BaIn$_2$O$_4$ (barium indium oxide) (No. 14) was studied in revPBE, where its mean atomic volume equals 15.7 Å³/atom. Experiment gives it a volume of 14.68 Å³/atom (diffraction).
B1 AgF was studied in PBE0, where its mean atomic volume equals 15.6 Å³/atom. Experiment gives it a volume of 14.89 Å³/atom (diffraction).
gahnite (Al$_2$ZnO$_4$) was studied in AM05, where its mean atomic volume equals 9.5 Å³/atom. As measured, it has a volume of 9.46 Å³/atom (diffraction).
Within rev-vdW-DF2, Rb2Zn3(SeO3)4 (P21/c) is found to have a mean atomic volume of 17.4 Å³/atom. When Rb2Zn3(SeO3)4 (P21/c) is measured, the volume is 17.32 Å³/atom (293 K, diffraction).